First-principles data

| Compound | Space group | System | Theory | Remark | Result | lab value |
|---|---|---|---|---|---|---|
| Nb3Al2C | #213 | - | MS1 | - | E_f -0.50 eV atom⁻¹ | - |
| TiNb2WC2 | Pm | neutral C vacancy (next to 2 Nb, 1 Ti and 3 W), 24-atom cell | rev-vdW-DF2 | - | N(E) within ~0.4 eV of EF 0.674 states/eV per atom | - |
| Y4AgSeS2 | #10 | S-site Br (BrS) (site 2 of 2), 1-in-8 replacement | SevenNet-0 (machine-learned potential) | - | substitutional energy 2.08 eV | - |
| CrRh5 | #189 | (10-10) face, 12.0 Å thin film | HSE12s | - | E_vac − EF 4.13 eV | - |
| ZrTaIr2Si2 | #11 | Ta-site Nb (NbTa), 1-in-4 replacement | OFR2 | doubtful: it includes the strain energy of another functional's geometry | substitutional energy -0.21 eV | - |
| Mn2Ge | #194 | Mn-site Ga (GaMn) (11-fold site), 1-in-24 replacement | PBEsol+DMFT | - | largest screened d-shell local moment in the paramagnetic phase 3.247 Bohr magnetons; largest instantaneous d-electron local moment 3.467 Bohr magnetons | - |
| HfZrTaS6 | - | S-site Br (BrS) (next to 1 Hf and 2 Zr) in a sheet, 1-in-18 replacement | HSE | doubtful: the cells may differ in a second way, such as a distortion that only some of them made, so their differences needn't come from the stated change | E_vac − EF 5.14 eV | - |
| Sc2Cu2Bi | #127 | - | r²SCAN | - | lattice constant a 6.965 angstrom; length of lattice vector c 3.903 angstrom; crystal density 7.472 g cm⁻³; mean distance to the closest neighbouring atom 2.629 angstrom; smallest interatomic separation 2.383 angstrom | - |
| NbVP | #157 | vanadium-site Mo (Mo_{V}), 1-in-9 replacement | AM05 | doubtful: it includes the strain energy of another functional's geometry | substitutional energy 0.53 eV | - |
| CuGaGe | #216 | (110) face, 6.1 Å thin film | r²SCAN | - | mean distance to the closest neighbouring atom 2.492 angstrom; slab thickness d between the centres of the outermost atoms 4.263 angstrom; smallest interatomic separation 2.451 angstrom | - |
| Ni2ZrGe2 | #139 | Ge-site Al (AlGe), 1-in-10 replacement | r²SCAN | - | N(E) within ~0.4 eV of EF 0.651 states/eV per atom | - |
| Sc4Pd2AuGa | #166 | Ga-site Zn (ZnGa), 1-in-4 replacement | HSE | doubtful: it includes the strain energy of another functional's geometry | substitutional energy 0.63 eV | - |
| Hf2S2SeTe | #1 | S-site N (NS) (site 2 of 4), 1-in-8 replacement | rVV10 | doubtful: it relaxed to a cell whose proportions differ from the given one's by over 8% | substitutional energy 1.15 eV | - |
| Y2CoZn | #123 | - | GGA-PBEsol | - | bulk modulus B0 77 GPa | - |
| In5As2Sb3 | Cm | (010) surface, 6.7 Å film | EV93 | - | electron affinity (EA) 3.86 eV | - |
| LaIrPtGa2 | #67 | Ga-site Ge (GeGa) (5-fold site), 1-in-12 replacement | optB88-vdW | - | N(E) within ~0.4 eV of EF 0.523 states/eV per atom | - |
| Ca2BN2Cl | #62 | (001) face, 13.4 Å thin film | HSE | - | calculated minimum direct energy gap 0.659 eV | bulk Ca2BN2Cl (Pnma): band gap = 3.99 eV (powder, diffuse reflectance) |
| YAlCO | #166 | C-site N (NC), 1-in-8 replacement | GGA-PBEsol | doubtful | substitutional energy -2.09 eV | - |
| Nb5WCN5 | #8 | neutral N vacancy defect (VN) (site 4 of 5), 36-atom simulation cell, with respect to the elemental phases | r2SCAN+D3(BJ) | - | formation energy 3.13 eV | - |
| YZrAs | #129 | - | GGA-PBEsol | - | atomic volume 21.6 A^3/atom | - |
| RuPdO4 | #65 | (100) face, 9.5 Å thin film | GGA-PBEsol | - | E_vac − EF 6.36 eV | - |
| TiWMo4Cr2C8 | #42 | - | GGA-PBEsol | - | average distance between Ti and its 6 nearest neighbours 2.209 angstrom | - |
| InAu7Ge2 | I4/mmm | (100) surface, 8.7 Å film | HSE | - | N(E) within ~0.2 eV of EF 0.246 states/eV per atom | - |
| Fr4HgAs2 | #12 | - | B3LYP | - | calculated E_gap 1.08 eV | - |
| MnCoAlB2 | #38 | (010) face, 5.8 Å thin film | HSE | - | calculated E_gap 0.00 eV | - |
| Pt3Pd2 | #139 | (110) face, 3.9 Å thin film | HSE | doubtful: it includes the strain energy of another functional's geometry | γ_surf 1.90 J/m^2 | - |
| Pt4S3Se5 | - | two-dimensional structure | r²SCAN | - | lattice constant a 3.640 angstrom; cell length b 12.61 angstrom; geometric thickness (center to center of the outermost atoms) 2.779 angstrom | - |
| 1T-PtSe2 | P-3m1 | Au substituting for Pt, 1 in 9 | HSE06+D3(BJ) | - | N(E) within ~0.4 eV of EF 0.220 states/eV per atom | - |
| TeO3 | R-3c | Se substituting for Te, 1 in 8 | GW (G0W0 from r2SCAN) | - | calculated largest gap near EF 2.972 eV; calculated HOMO-LUMO energy gap ΔEHL 2.972 eV | undoped TeO3 (VF3-type rhombohedral (phase I, beta-TeO3), R-3c): band gap = 3.25 eV (powder) |
| MnFe4Pt4Ni | #99 | Pt-site Au (AuPt) (site 3 of 4), x_Au = 25% | r²SCAN | not the ground state | N(E) within ~0.4 eV of EF 0.627 states/eV per atom; spin polarization near the Fermi level -55.75 %; total magnetic moment per cell 18.42 Bohr magnetons; maximum spin magnetic moment on a single atom 3.903 Bohr magnetons | - |
| Zr3Ti3Au2 | Pmm2 | neutral Au vacancy (site 1 of 2), 32-atom cell, from the pure elements | GGA-PBEsol | - | formation energy 4.33 eV | - |
| TaNiSi | #189 | - | TM | - | N(E) within ~0.4 eV of EF 0.664 states/eV per atom | - |